First-principles data

| crystal | space group | functional | mean atomic volume [Å^3/atom] | measured |
|---|---|---|---|---|
| Nb5Ga3 | I4/mcm | vdW-DF2 | 18.1 | volume = 16.78 Å³/atom (diffraction) |